[DFT (PBE)] FeVO4 (F222): ΔEf = -1.78 eV per atom [lab value: FeVO4 (P-1): formation enthalpy -277.72 kcal/mol (298 K)]
[revTPSS] NaBr2F (P4/mmm, no. 123) (remark: doubtful): lowest ω_opt(Γ) (< 0 if imaginary) = 49.92 cm⁻¹
[HSE06@PBE] KLiTa2O6 (R3), +3% uniaxial strain along [0001], other dimensions held: theoretical VBM–CBM gap = 4.51 eV
[DFT (PBE)] HfGe2SiO8 (Cmmm): harmonic average of the effective mass of holes over crystal directions = 1.727 m_e
[DFT (r2SCAN)] NbPb2ScO6 (Pmm2, no. 25), -4.5% biaxial strain in the (010) plane (remark: doubtful): me* = 0.99 m_e
[PET-OMat-S (machine-learned potential)] TaAlCaSrO6 (F-43m, no. 216) (remark: without LO-TO splitting): highest optical phonon frequency at Γ = 860 cm⁻¹
[DFT (PBE)] Fe3Si (Pm-3m): density of electronic states g(E) within roughly 0.2 eV on either side of the Fermi level = 0.745 states/eV per atom, average Fermi velocity = 2.349 10⁵ m/s, spin polarization near the Fermi level = -63.57 %, maximum atom-resolved spin moment = 2.125 μ_B [lab value: Fe3Si (Cu2MnAl type, Fm-3m): ordered moment 2.15 μB (for Fe, Fe II site)]
[RPBE] InGaPBi (P3m1, no. 156): ΔEf = 0.02 eV per atom
[MACE-MPA-0 (machine-learned potential)] AlCuTi (P3m1, no. 156): C11 = 118.7 GPa, C12 = 75.68 GPa, C13 = 64.28 GPa, C33 = 182.2 GPa, C44 = 36.31 GPa
[DFT (PBE)] monoclinic HfO2 (P2_1/c, no. 14), +0.75% biaxial strain in the (001) plane: theoretical VBM–CBM gap = 3.99 eV [lab value: unstrained HfO2 (P21/c): band gap 5.9 eV]
[DFT (r2SCAN)] In6N3P2As (P3m1, no. 156): volume = 20.7 Å³ per atom
[DFT (PBEsol)] SnC2O6 (C2, no. 5): harmonic average of the effective mass of holes over crystal directions = 2.052 m_e
[HSE06@PBE] ordered W0.5Mo0.5O3, nanosheet: theoretical VBM–CBM gap = 2.86 eV
[EAM (force field)] AgMo3 (P2/m, no. 10), -1.5% uniaxial strain along [100]: elastic strain energy = 2.832 meV/atom, axial stress under uniaxial loading (tensile positive) = -3.650 GPa
[PET-OMAD-S (machine-learned potential)] GaAlN2 (P3m1): volume = 10.9 Å³ per atom
[DFT (PBE)] CsCl-type ZnY: density of electronic states g(E) within roughly 0.2 eV on either side of the Fermi level = 1.128 states/eV per atom, average Fermi velocity = 3.049 10⁵ m/s, Hill-averaged shear modulus GH = 32.95 GPa, Hill Young's modulus EH = 83.60 GPa, C11 = 89.43 GPa, C12 = 45.54 GPa [lab value: C11 99.7 GPa (single crystal, single-crystal measurement), C12 46.5 GPa (single crystal, single-crystal measurement)]
[DFT (PBE)] ordered Nb0.5Ta0.5 (P4/mmm, no. 123), on the lattice of ZrTa: mean distance to the closest neighbouring atom = 2.920 Å, mean Nb-site bond distance (CN = 12) = 3.089 Å
[PET-OMAD-S+D3(BJ) (machine-learned potential)] WMoS4 (P-6m2), +1% uniaxial strain along [11-20] (remark: without LO-TO splitting): highest optical phonon frequency at Γ = 465 cm⁻¹
[DFT (PBEsol)] Al6GaSb7 (R3m, no. 160): me* = 0.06 m_e
[LDA (VWN)] VMo3S8 (P-6m2, no. 187): net spin moment = 0.00 μB/atom
[LDA (VWN)] alpha-Ti (P63/mmc), +2.4% biaxial strain in the (0001) plane, other dimensions held: theoretical VBM–CBM gap = 0.00 eV [lab value: unstrained Ti (P63/mmc): band gap 0 eV (a metal, no gap)]
[r2SCAN+rVV10] ordered Sc0.5In0.5N (R-3m, no. 166): harmonic average of the effective mass of holes over crystal directions = 0.421 m_e
[GLLB-SC] GeF2 (Pnma), +3% uniaxial strain along [010] (remark: doubtful): harmonic average of the effective mass of holes over crystal directions = 3.419 m_e
[PET-OMat-S (machine-learned potential)] Ni5Fe (P-3m1, no. 164): ΔEf = -0.01 eV per atom